O4 Ta1 Y1 (Cmc21, #36); PET-MAD-S 1.6+D3(BJ) (machine-learned potential); mean atomic volume: 12.9 Å3/atom [observed: O4 Ta1 Y1 (P2/c): volume = 12.22 Å³/atom (diffraction)]
Co1 Fe1 Ge1 Ti1 (F-43m, #216); MACE-MPA-0 (machine-learned potential); mean atomic volume: 12.1 Å3/atom
Cd2LaPt (Cmcm); DFT (r2SCAN); mean atomic volume: 23.3 Å3/atom
Pb1 S2 Zn1 (P3m1, #156), at 2 GPa; DFT-PBEsol; mean atomic volume: 24.3 Å3/atom